First-principles data

RbLa5O5Te3 (space group P4/nmm) by r²SCAN => volume 24.0 A^3/atom
zinc(II) oxide (space group P6cc) by HSE06 => volume 14.7 A^3/atom; vs experiment: ZnO (P63mc): volume = 11.90 Å³/atom (298 K, diffraction)
Ni3Pd (space group P4/nmm) by r²SCAN => volume 11.7 A^3/atom
1T-zirconium(IV) sulfide (space group P-3m1) by r2SCAN+rVV10 => volume 22.9 A^3/atom
TmAgS2 (space group P-421m) by r²SCAN => volume 21.1 A^3/atom
Pm31ZnN31S (space group Cm) by HSEsol => volume 16.3 A^3/atom
La3TaN4 (space group C2/m) by PBEsol => volume 15.2 A^3/atom
Mn2Fe3Si5 (space group P4/mnc) by r²SCAN => volume 12.6 A^3/atom
TiIrO4 (space group Pc) by r²SCAN => volume 10.6 A^3/atom
Na4CuAgBi2 (space group C2/m) by r2SCAN+rVV10 => volume 25.7 A^3/atom
Fe5Sn2B (space group I4/mcm) by r²SCAN => volume 13.7 A^3/atom
KIr3O6 (space group P-31m) by r²SCAN => volume 16.2 A^3/atom
LiCa2IBr2ClF (space group P-1) by r2SCAN+rVV10 => volume 30.3 A^3/atom
Mg4Nb2O9 (space group P-3c1) by r²SCAN => volume 10.8 A^3/atom; vs experiment: volume = 10.79 Å³/atom (diffraction)
Mo7N13 (space group R3m) by r2SCAN+rVV10 => volume 9.4 A^3/atom
PaB2C (space group I41/amd) by r²SCAN => volume 11.4 A^3/atom
Ta6NbVP8 (space group Cmm2) by r²SCAN => volume 15.5 A^3/atom
In3Te2Se2 (space group C2/m) by r2SCAN+rVV10 => volume 27.9 A^3/atom
Ca3UO4(CO3)2 (space group C2/c) by HSE06 => volume 12.3 A^3/atom
YMg15 (space group P3m1) by r²SCAN => volume 23.4 A^3/atom
VCuSi (space group P4/nmm) by r²SCAN => volume 12.5 A^3/atom
ScTa2C3 (space group Immm) by r²SCAN => volume 11.4 A^3/atom
Tb6Mg23 (space group Fm-3m) by r²SCAN => volume 24.8 A^3/atom
V4Mn5Co (space group P4/m) by r²SCAN => volume 12.9 A^3/atom